monoclinic AcInS2 (P21/m) by r²SCANh -> calculated band-gap energy 2.3 eV
orthorhombic Rb2PtP2 (Cmcm) by DFT (r2SCAN) -> ρ 4.889 g/cm^3, ⟨dNN⟩ 2.717 Å, length of lattice vector a 6.557 Å, unit cell dimension b 14.34 Å, cell length c 6.182 Å, average distance from the Rb site to the atoms in its nearest-neighbour shell 3.676 Å
orthorhombic NbPd3 (Fmmm) by OFR2 -> cell volume per atom 15 Å³ per atom [observed: NbPd3 (I4/mmm): volume 14.90 Å³/atom (diffraction)]
monoclinic SrPb2Br5Cl (Cm) by PBEsol+D3(BJ) (remark: doubtful: it includes the strain energy of another functional's geometry) -> formation energy from the elements -1.6 eV atom⁻¹
rhombohedral La4Cd3Ga (R-3m) by DFT (r2SCAN) -> cell volume per atom 29 Å³ per atom
tetragonal CaPbMo2O8 (I-4) by r²SCAN+rVV10 -> directionally averaged hole effective mass (harmonic mean) 1.795 m₀, formation energy referenced to the I41/a phases of PbMoO4 and CaMoO4 10.99 meV atom⁻¹
rhombohedral ScGaCO (R-3m) by MS0 -> effective mass of electrons 0.70 m₀
CdPb2S3 (Immm), +0.8% biaxial strain in the (001) plane by DFT (PBEsol) -> calculated direct gap Eg,dir 1.122 eV
monoclinic Li2CdTi6C3 (Cm) by hybrid DFT (HSE06) -> degree of spin polarisation around EF -30.59 %, largest local magnetic moment (spin contribution) 0.125 μ_B, formation energy referenced to the R3m phases of LiTi2C and CdTi2C -35.66 meV atom⁻¹
monoclinic In4As2NP (Cm), at 1 GPa by DFT (r2SCAN) -> distance from In to its farthest first-shell neighbor 2.558 Å, volume strain εV -1.399 %
rhombohedral BaCaBiSbO6 (R3) by DFT (PBEsol) -> polycrystalline shear modulus in the Voigt-Reuss-Hill approximation 56.07 GPa, Young's modulus E in the Hill approximation 146.0 GPa, Γ-point frequency of the computational cell's topmost phonon branch 643.7 cm⁻¹, formation energy referenced to the R-3 phases of Ca2BiSbO6 and Ba2BiSbO6 20.18 meV atom⁻¹, νH 0.302, longitudinal sound speed in the polycrystalline material 5.408 km/s
tetragonal Nb8Ag (I4/mmm), (001) plane strained biaxially by -0.5% by DFT (r2SCAN) -> DOS within ~0.2 eV of EF 0.926 states/eV per atom, elastic strain energy 0.628 meV atom⁻¹, average in-plane stress (tensile positive) -1.207 GPa
Sc2InAlN4 (P2/m), +3.6% uniaxial strain along [100], other dimensions held by DFT (PBEsol) -> calculated band-gap energy 1.3 eV
orthorhombic ordered In0.2Ga0.2Al0.6Sb (Imm2) by r²SCANh -> calculated direct gap Eg,dir 1.403 eV
paramontroseite VO2 (Pnma), (001) plane strained biaxially by +2% by DFT (r2SCAN) -> distance from V to its farthest first-shell neighbor 2.074 Å, out-of-plane strain normal to (001) -1.795 %
trigonal Cd2ZnSSe2 (P3m1) by DFT (r2SCAN) -> cell volume per atom 26 Å³ per atom